DFT results

PBEsol gives Ge6 Hf1 Si5 [C2] a minimum optical phonon frequency ω_min at the Γ point (imaginary modes negative) of 46.48 cm^-1.
SCAN predicts that InVP2Br2 [P-6m2] (on the lattice of InVP2I2) has a mean density of states in a window of roughly ±0.2 eV centred on E_F of 0.672 states/eV per atom.
PBE gives C1 Ge2 Nb1 Si2 [Imm2] a mean density of states in a window of roughly ±0.2 eV centred on E_F of 0.387 states/eV per atom.
WC predicts that Fe1 Ni1 [P4/nmm] ((110)-plane biaxial strain: +1%) has a total magnetic moment per atom of 1.5 Bohr magnetons per atom. Experiment gives unstrained Fe0.5Ni0.5 (alloy, Fm-3m) a saturation moment per atom of 1.69 μB (experimental value quoted from Swartzendruber et al.).